First-principles data

| Crystal | Space group | Case | Theory | Remark | Average volume per atom [Å3/atom] | measured |
|---|---|---|---|---|---|---|
| CoPt3 | C2/m, No. 12 | +2.4% equibiaxial strain in (001) | MEAM (force field) | - | 15 | unstrained CoPt3 (Pm-3m): volume 14.06 Å³/atom (diffraction) |
| Li2Pb | Cmcm, No. 63 | - | HSE06 hybrid DFT | - | 20 | - |
| Sn2ZrF8 | C2/m, No. 12 | +2.4% equibiaxial strain in (001) | rVV10 | - | 17 | - |
| CaGa2SiN4 | I-42m, No. 121 | - | DFT (PBEsol) | - | 12 | - |
| Mg2ScPd3 | P4/mmm | - | SG4 | - | 16 | - |
| BaO | P6_3/mmc, No. 194 | - | MS2 | - | 24 | - |
| Ca2ZnTe2S | Immm | - | WC | - | 26 | - |
| PdSe | P42/mmc | at 3 GPa | vdW-DF3-opt1 | - | 21 | PdSe (P42/mbc) at ambient pressure: volume 19.50 Å³/atom (153 K, diffraction) |
| BiSbS2Te | Cm, No. 8 | - | rVV10 | - | 29 | - |
| Ra2SrWO6 | C2/m, No. 12 | - | PET-MAD-S 1.6 (machine-learned potential) | - | 17 | - |
| FeRu3Pt4 | I4/mmm | - | DFT (PBEsol) | not the ground state; doubtful | 14 | - |
| Cu2Au2Ag | C2/c | +1.5% biaxial strain in the (001) plane | HSE06 hybrid DFT | - | 16 | - |
| Ti2GeAsTe2 | P-4m2, No. 115 | - | HSE06+D3(BJ) | - | 19 | - |
| Cd2Si2PSbAs2 | C2, No. 5 | - | HSE06 hybrid DFT | - | 25 | - |
| Cr3FeAl4 | P4/mmm, No. 123 | - | r2SCAN meta-GGA | not the ground state | 14 | - |
| MgAl2Si2 | P-3m1, No. 164 | - | PET-MAD-S 1.6 (machine-learned potential) | - | 19 | - |
| ordered Ge0.5Si0.5 | I4/mmm, No. 139 | - | DFT (PBEsol) | - | 17 | - |
| ordered MgTe0.75Se0.25 | Pmm2, No. 25 | - | OFR2 | - | 31 | - |
| In5P2As2Sb | Cm, No. 8 | - | PET-OMAD-S (machine-learned potential) | - | 28 | - |
| ordered PbSe0.8Te0.2 | R-3m, No. 166 | -2% equibiaxial strain in (0001) | SevenNet-0 (machine-learned potential) | - | 31 | - |
| InB4NAs4 | R3m, No. 160 | -2.4% equibiaxial strain in (10-10) | r2SCAN meta-GGA | - | 14 | - |
| LaAgSi | I41md | +1.2% biaxial strain in the (001) plane | r2SCAN meta-GGA | - | 24 | - |
| Ta2TiSi3C6 | P3m1, No. 156 | - | HISS | - | 12 | - |
| RbMgAuTe2 | Cmme, No. 67 | - | SOGGA | - | 32 | - |